Computed values

As measured, unstrained HfO2 (phase not stated) has a band gap of 5.8 eV (approximate). We ran B1WC on t-HfO$_{2}$ ((110)-plane biaxial strain: +3%, cell clamped out of plane) and found that its calculated band gap is 6.0 eV. When Mo$_{4}$W$_{5}$ (space group No. 139) is calculated with HISS, the calculated band gap is 0.0 eV. We ran TPSSh on AlLiS$_{2}$ (space group No. 166) and found that its calculated band gap is 3.4 eV. In experiments on Bi2O2ClI (alloy, P4/nmm), the band gap is 1.86 eV (optical absorption edge). We ran DFT (r2SCAN) on Bi$_{2}$O$_{2}$ClI (space group No. 99) and found that its calculated band gap is 1.8 eV. We ran revPBE0 on Sn$_{5}$Si$_{3}$ (space group No. 8) and found that its calculated band gap is 1.0 eV. As measured, SnCaO3 (R-3) has a band gap of 4.4 eV (powder, optical absorption). We ran DD-RSH-CAM on SnCaO$_{3}$ (space group No. 148) and found that its calculated band gap is 6.2 eV. When MnNb2O6 (space group C2/m) is calculated with hybrid DFT (HSE06), the calculated band gap is 3.5 eV. We ran DD-r²SCANH on K2CaCdSb2 (space group P-4m2) (-1.2% uniaxial strain along [100]) and found that its calculated band gap is 1.6 eV.